Computed values

orthorhombic NbO$_{4}$Sc [Cmmm, #65] was studied in GW (G0W0@PBE), where its calculated electronic band gap equals 3.51 eV. Measurements on NbO4Sc (monoclinic wolframite-type, P2/c) find a band gap of 4.8 eV (powder, UV-vis diffuse reflectance).

Within PBEsol, Mn2FeCoNi12 [I4/mmm] is found to have a formation energy of -0.06 eV/atom.

Within PBEsol, the (001) surface of In [I4/mmm] (4.3 Å film) (remark: doubtful) is found to have an electronic density of states near the Fermi level (within about 0.2 eV) of 0.731 states/eV per atom.

A (11$\bar{2}$0)-oriented surface of rhombohedral Al$_{2}$CS [R3m, #160] (3.4 Å thick) was studied in PBEsol, where its average nearest-neighbor distance ⟨d$_{NN}$⟩ equals 2.003 Å, its slab thickness between the outermost nuclei equals 2.280 Å and its shortest interatomic contact equals 1.910 Å.

rock-salt NaCl [Fm-3m] was studied in PBE, where its K$_{0}$ equals 24 GPa. In experiments on NaCl (Fm-3m), the bulk modulus is 24 GPa (NaCl structure, 298 K, adiabatic).

Within MACE-MPA-0 (machine-learned potential), trigonal ordered CuGa$_{0.5}$Al$_{0.5}$O$_{2}$ [P$\bar{3}$m1, #164] is found to have a cell volume per atom of 10.9 Å^3/atom.

Within PBEsol, a (110)-oriented surface of zinc-blende Si$_{0.5}$Ge$_{0.5}$ [F$\bar{4}$3m, #216] (hydrogen-terminated film, 7.8 Å thick) is found to have an electron affinity χ of 3.41 eV.

Within PBEsol, a (11$\bar{2}$0)-oriented surface of hexagonal AgAsCa [P6$_{3}$/mmc, #194] (8.8 Å thick) is found to have an electron affinity χ of 3.76 eV.

Within PBEsol, a (11$\bar{2}$0)-oriented surface of rhombohedral ordered Cd$_{0.5}$Hg$_{0.5}$Te [R3m, #160] (6.9 Å thick) is found to have an IP of 5.06 eV.

NaAlSi [P4/nmm] was studied in BLYP, where its electronic density of states near the Fermi level (within about 0.4 eV) equals 0.148 states/eV per atom.

The (10-11) surface of Mg [R-3m] (11.0 Å film) was studied in PBE, where its specific surface energy equals 0.60 J/m². Measurements on Mg (P63/mmc) find a mean surface energy of 0.79 J/m².

Within r2SCAN+rVV10, the neutral Ta vacancy (6-fold site) in epsilon-NTa [P$\bar{6}$2m, #189] (36-atom supercell, Ta-rich conditions) (remark: doubtful: it includes the strain energy of another functional's geometry) is found to have a defect formation enthalpy ΔH$_{f}$ of 3.99 eV.

Within HSE06@PBE, Mo replacing W (next to 6 S) in hexagonal SSeW [P$\bar{6}$m2, #187] (1 in every 8 substituted) is found to have a calculated largest eigenvalue gap in the neighborhood of the Fermi level of 1.237 eV and a calculated occupied-unoccupied gap of 1.237 eV. Experiment gives SSeW (P3m1) an optical gap of 1.89 eV (film, 1 layer, 4 K, reflectance contrast and photoluminescence).

Within LDA, the neutral Ti vacancy (14-fold site) in rhombohedral Ir$_{2}$NbReTi$_{4}$ [R$\bar{3}$m, #166] (calculated in a cell of 32 atoms) is found to have a mean outward relaxation of the nearest neighbours around the defect of -0.181 Å and a greatest distance moved by any host atom of 2.539 Å.

The neutral As vacancy in rock-salt AsLa [Fm$\bar{3}$m, #225] (32-atom supercell, La-rich conditions) was studied in vdW-DF (remark: doubtful: it includes the strain energy of another functional's geometry), where its defect formation enthalpy ΔH$_{f}$ equals 0.30 eV.

Within PET-OMat-S (machine-learned potential), the neutral Ge vacancy in monoclinic GeO$_{6}$Si$_{2}$ [C2, #5] (36-atom supercell, referenced to the pure elements) is found to have a defect formation enthalpy ΔH$_{f}$ of 12.44 eV.